{"compound": "Ca₃Na₃P₂Sb", "space_group": "P6̄2m", "method": "r2SCAN+D4", "volume [Å³/atom]": 24.4}
{"compound": "delafossite CuYO₂", "space_group": "R3̄m", "method": "SCAN+rVV10", "volume [Å³/atom]": 15.2}
{"compound": "Tl₂MgSe₄", "space_group": "P4̄2m", "method": "DFT-LDA", "volume [Å³/atom]": 27.3}
{"compound": "K₂SeI₄", "space_group": "I4/mmm", "method": "r2SCAN meta-GGA", "volume [Å³/atom]": 43.7}
{"compound": "ScSbSe", "space_group": "I4/mmm", "method": "GGA-PBEsol", "volume [Å³/atom]": 22.4}
{"compound": "Ir2CuSn", "space_group": "Fm-3m", "method": "PET-OMat-S (machine-learned potential)", "volume [Å³/atom]": 15.2}
{"compound": "Ga₂ZnMgSr", "space_group": "I4̄m2", "method": "HISS", "volume [Å³/atom]": 22.3}
{"compound": "MoGe", "space_group": "Cmcm", "method": "revTPSS", "volume [Å³/atom]": 15.0}
{"compound": "silicon(IV) oxide", "space_group": "I4̄2d", "system": "under uniaxial strain of +1% in the [110] direction", "method": "SCAN+rVV10", "volume [Å³/atom]": 14.8, "lab value": "unstrained SiO2 (P3221): volume = 12.56 Å³/atom (diffraction)"}
{"compound": "delta′-dititanium nitride", "system": "(100) plane strained biaxially by -3%", "method": "GGA-PBEsol", "volume [Å³/atom]": 11.8, "lab value": "unstrained Ti2N (I41/amd): volume = 12.58 Å³/atom (diffraction)"}
{"compound": "ilmenite-type magnesium metagermanate", "space_group": "R3̄", "method": "rigid-ion Morse (force field)", "volume [Å³/atom]": 9.9, "lab value": "volume = 9.67 Å³/atom (diffraction)"}
{"compound": "In₂TeS₄", "space_group": "C2/m", "method": "r2SCAN+D3(BJ)", "volume [Å³/atom]": 26.0}
{"compound": "SnCuMg", "space_group": "F4̄3m", "method": "r2SCAN meta-GGA", "volume [Å³/atom]": 19.7, "lab value": "volume = 20.09 Å³/atom (diffraction)"}
{"compound": "chalcopyrite zinc silicon nitride", "system": "under 4.5 GPa", "method": "r2SCAN meta-GGA", "volume [Å³/atom]": 10.0}
{"compound": "CuCsSe", "space_group": "Cmcm", "system": "under uniaxial strain of +1.2% in the [100] direction", "method": "GGA-PBEsol", "volume [Å³/atom]": 35.5}
{"compound": "ordered Sr₂Zn₀.₅Cd₀.₅PAs", "space_group": "Pm", "method": "HSE06 hybrid DFT", "volume [Å³/atom]": 29.1}
{"compound": "B₂AsN", "space_group": "P4̄m2", "system": "under 8 GPa", "method": "GGA-PBEsol", "volume [Å³/atom]": 9.1}
{"compound": "ordered Sc₀.₅Al₀.₅N", "space_group": "P3m1", "system": "(0001) plane strained biaxially by -2.4%", "method": "GGA-PBEsol", "volume [Å³/atom]": 12.0}
{"compound": "Mn3Mg2STe4", "space_group": "R3m", "method": "GGA-PBEsol", "remark": "not the ground state", "volume [Å³/atom]": 29.3}
{"compound": "AgZrMg₄", "space_group": "P4/mmm", "method": "HSE06 hybrid DFT", "volume [Å³/atom]": 20.8}
{"compound": "AlNbO4", "space_group": "F-43m", "method": "r2SCAN meta-GGA", "volume [Å³/atom]": 23.6}
{"compound": "caesium trifluoride", "space_group": "R3̄m", "method": "PET-MAD-S 1.6 (machine-learned potential)", "volume [Å³/atom]": 19.2}
{"compound": "ordered LiBaP₀.₅As₀.₅", "space_group": "P6̄m2", "method": "MACE-MPA-0 (machine-learned potential)", "volume [Å³/atom]": 26.3}
{"compound": "AlY₃N", "space_group": "Pm3̄m", "system": "(111) plane strained biaxially by -0.8%", "method": "GGA-PBEsol", "volume [Å³/atom]": 20.9}
{"compound": "gallium(III) phosphate", "space_group": "I4̄", "system": "under uniaxial strain of +1.5% in the [110] direction", "method": "MACE-MPA-0 (machine-learned potential)", "volume [Å³/atom]": 16.2, "lab value": "unstrained GaPO4 (P3121): volume = 12.60 Å³/atom (173 K, diffraction)"}
{"compound": "Ag₂SiTe₃", "space_group": "Imm2", "method": "GGA-PBEsol", "volume [Å³/atom]": 29.5}
{"compound": "double perovskite HoBa₂SbO₆", "system": "(001) plane strained biaxially by -4.5%", "method": "PET-OMat-S (machine-learned potential)", "remark": "not the ground state", "volume [Å³/atom]": 14.4}
{"compound": "Ga₃RuCaLi", "space_group": "R3m", "system": "(0001) plane strained biaxially by -1.5%", "method": "HSE06 hybrid DFT", "volume [Å³/atom]": 17.3}
{"compound": "MgRbAs₃O₆", "space_group": "R3", "method": "GGA-PBEsol", "volume [Å³/atom]": 18.5}
{"compound": "RbPS₃", "space_group": "Immm", "method": "SCAN+rVV10", "volume [Å³/atom]": 26.7}
{"compound": "InAs", "space_group": "Cmc21", "method": "r2SCAN meta-GGA", "volume [Å³/atom]": 28.5, "lab value": "InAs (F-43m): volume = 27.79 Å³/atom (diffraction)"}
{"compound": "Sr₄BaN₂S₂", "space_group": "C2/m", "method": "PBEsol+D3", "volume [Å³/atom]": 24.9}